First-principles data

LiIn(CO3)2 (C2/c) was studied in HSE06, where its calculated band gap E_g equals 5.54 eV.

Within HSE06+D3, rubidium sodium telluride (RbNaTe) (P6_3/mmc) is found to have a calculated band gap E_g of 2.67 eV.

Measurements on InS (Pnnm) find a band gap of 2.11 eV (orthorhombic, single crystal, 10 K, optical absorption). Within an optimally tuned hybrid with spin-orbit coupling, orthorhombic InS (Pnnm) is found to have a calculated band gap E_g of 1.91 eV.

Within HSE06, KSbAs (C2/m) is found to have a calculated band gap E_g of 0.54 eV.

La2C2S (C2/m) was studied in r2SCAN, where its calculated band gap E_g equals 0.00 eV.

Within GW (G0W0 from r²SCAN), thallium strontium hafnium sulfide (Tl2SrHfS4) (C2/c) (start: r²SCAN) is found to have a calculated band gap E_g of 2.45 eV.

Within r²SCAN+rVV10, CsIF2 (P4/mmm) is found to have a calculated band gap E_g of 1.72 eV.

K2NiF4-type Ca2GeO4 was studied in HSE06, where its calculated band gap E_g equals 5.09 eV.